Calculated properties

compound, space group, system, lab value, theory, remark, top optical phonon [cm⁻¹]
NaCaAt3, P63/mmc, at 2 GPa, -, r²SCAN, without LO-TO splitting, 261
Bi2CaO6, P-31m, -, -, GGA-PBEsol, without LO-TO splitting, 559
Fe2CaSi2, I4/mmm, -1% uniaxial deformation along [100], -, r²SCAN, without LO-TO splitting, 370
Tl3PS3, R3m, -, -, GGA-PBEsol, without LO-TO splitting, 430
ordered Mg0.5Hg0.5Se, I-42d, -, -, PET-OMat-S (machine-learned potential), without LO-TO splitting, 272
W7Mo2, P-3m1, -, -, GGA-PBEsol, without LO-TO splitting, 235
MgHfF6, Fm-3m, -, -, SevenNet-l3i5 (machine-learned potential), without LO-TO splitting, 658
ordered Hg0.2Zn0.8Se0.4Te0.6, R3m, -2.4% uniaxial deformation along [11-20], -, Stillinger-Weber (force field), without LO-TO splitting, 318
Ag2ZnSiS4, Pc, -1% uniaxial strain along [001], -, MACE-MPA-0 (machine-learned potential), without LO-TO splitting, 486
ordered Ga0.25Al0.75P0.5As0.5, R3m, fixed GaAl3P2Sb2 cell, -, N12, without LO-TO splitting, 390
In2O3, R-3, shear strain of +2.25% between the [11-20] and [1-100] directions, "unstrained In2O3 (cubic bixbyite, Ia-3): highest zone-centre phonon = 628 cm⁻¹ (powder, 300 K, Raman scattering)", GGA-PBEsol, without LO-TO splitting, 588
OsO4, I-42m, pressure: 6 GPa, -, DFT-LDA, without LO-TO splitting, 1027
NiPd2, I4/mmm, +3% uniaxial deformation along [001], -, SevenNet-l3i5 (machine-learned potential), doubtful: it relaxed to a cell whose proportions differ from the given one's by over 8%; without LO-TO splitting, 247
GaZnRhIr, F-43m, (110) plane strained biaxially by -3%, -, MACE-MPA-0 (machine-learned potential), without LO-TO splitting, 244
TiCoSi, P-62m, +2.4% uniaxial strain along [11-20], -, HSE, without LO-TO splitting, 458
LiTiPdGa, F-43m, -, -, DFT-LDA, without LO-TO splitting, 433
ordered NbGa0.5Al1.5, R-3m, fixed Hf2GaAl3 cell, -, HSE, without LO-TO splitting, 474
Li2RaSiS4, I-42m, -, -, r2SCAN+D3(BJ), without LO-TO splitting, 512
CaAl2O4, P21/m, -0.8% biaxial strain in the (001) plane, -, SevenNet-0 (machine-learned potential), without LO-TO splitting, 716
PbHgAg2Se2Te2, Fmm2, -, -, GGA-PBEsol, without LO-TO splitting, 166
RuPSe, P2_1/c, -, -, r²SCAN, without LO-TO splitting, 382
ordered Zr0.5Hf0.5SeTe, P2/m, fixed ZrTiSe2Te2 cell, -, rev-vdW-DF2, without LO-TO splitting, 236
Cr2Ta3, R-3m, -, -, HSE, without LO-TO splitting, 286
RhSrNaF6, P312, -, -, r²SCAN, without LO-TO splitting, 541